[MACE-MPA-0 (machine-learned potential)] barium lead zirconium oxide (BaPbZr2O6) [Cmcm, #63]: enthalpy of formation = -2.98 eV/atom
[GGA-PBEsol] AgInSe2 [P4/nmm], +3% biaxial strain in the (001) plane: lattice parameter a = 4.031 Å, unit cell dimension c = 11.06 Å, crystal density = 7.033 g cm⁻³, ⟨d_NN⟩ = 2.722 Å, minimum first-shell distance around In = 2.656 Å, longest In–X distance (X = first-shell neighbor) = 2.855 Å [measured: unstrained AgInSe2 (chalcopyrite, I-42d): density 5.82 g/cm³ (298 K)]
[r²SCAN] InPO4 [P3121], +3% shear strain between [1-100] and [11-20]: effective mass of electrons = 0.49 m_0
[r²SCAN] tin tungsten oxide (SnWO5) [Pm, #6], (001) plane strained biaxially by +1.6%: cell volume per atom = 13.9 Å3/atom
[GGA-PBEsol] BaSiO3 [Amm2], -1% biaxial strain in the (001) plane: longest O–X distance (X = first-shell neighbor) = 1.751 Å, lattice strain Δd/d_0 of the (001) planes = 0.681 %
[r2SCAN+D3(BJ)] wurtzite CdS [P63mc]: enthalpy of formation = -0.85 eV/atom [measured: formation enthalpy -0.746 eV/atom (298 K)]
[r2SCAN+rVV10] Cd2SeTe [Pmmn]: electronic DOS in a window of about ±0.2 eV centered on the Fermi energy = 0.218 states/eV per atom
[r2SCAN+rVV10] GeSb2S4 [R-3m, #166]: crystal density = 4.653 g cm⁻³, ⟨d_NN⟩ = 2.521 Å, lattice parameter a = 3.449 Å, unit cell dimension c = 46.18 Å, minimum Ge–neighbor distance d_min = 2.420 Å
[r²SCAN] indium gallium aluminum arsenide (InGaAlAs3) [P63mc, #186]: cell volume per atom = 24.7 Å3/atom
[r²SCAN] CsCl-type CaTl [Pm-3m, #221], sheared by +3.38% between the [001] and [110] axes (remark: without LO-TO splitting): ω_max(Γ) = 142 cm⁻¹
[GGA-PBEsol] Si5C3Ge2 [R3m, #160], (0001) plane strained biaxially by +1%: lattice parameter a = 3.274 Å, unit cell dimension c = 44.16 Å, crystal density = 3.909 g cm⁻³, ⟨d_NN⟩ = 1.992 Å, minimum first-shell distance around Ge = 2.294 Å, longest Ge–X distance (X = first-shell neighbor) = 2.397 Å
[SevenNet-0 (machine-learned potential)] Li2NbOsO6 [R3]: C44 = 82.74 GPa
[TPSS] MnHg2Sn2 [Fmmm]: electronic DOS in a window of about ±0.2 eV centered on the Fermi energy = 0.347 states/eV per atom, DOS spin polarization near E_F = 39.33 %, largest single-site spin moment (m_max) = 1.227 Bohr magnetons
[HSE] rutile stannic oxide: calculated E_gap = 2.66 eV [measured: band gap 3.8 eV (rutile, powder, UV-vis-NIR diffuse reflectance)]
[RPBE] lanthanum bismuth gallium oxide (LaBiGa2O6) [P4/mmm, #123], under 10 GPa: calculated E_gap = 2.79 eV
[GGA-PBEsol] wurtzite AlAs [P63mc], on the lattice of GaAs (remark: without LO-TO splitting): ω_max(Γ) = 361 cm⁻¹ [measured: unstrained AlAs (zinc blende, F-43m): highest zone-centre phonon 363 cm⁻¹ (Raman)]
[PBE0@PBE] WMoS2Se2 [Pm], -1.5% biaxial strain in the (001) plane: calculated minimum direct energy gap = 2.331 eV [measured: WMoS2Se2 (alloy, P63/mmc): optical gap 1.74 eV (nanostructure, UV-Vis absorbance)]
[GGA-PBE] niobium tungsten sulfide (NbWS4), two-dimensional crystal: work function φ = 5.92 eV
[DFT-LDA] 2H-tungsten telluride: cell volume per atom = 23.9 Å3/atom
[MACE-MPA-0 (machine-learned potential)] ordered Sc0.75Al0.25N [C2/m, #12], sheared by +2.25% between the [100] and [010] axes (remark: without LO-TO splitting): ω_max(Γ) = 644 cm⁻¹
[HSE06@PBE] tritantalum pentanitride [Imm2, #44], (001) plane strained biaxially by +3%: calculated E_gap = 2.46 eV
[PET-OMAD-S (machine-learned potential)] RbN2 [I4/mmm]: lowest optical phonon frequency at Γ (imaginary shown as negative) = 143.2 cm⁻¹
[GW (G0W0 from PBE)] TaO2Br [P4/mmm]: calculated minimum direct energy gap = 3.360 eV
[r2SCAN+D3(BJ)] romarchite (stannous oxide), (001) plane strained biaxially by +2.4%: lattice strain Δd/d_0 of the (001) planes = -1.692 %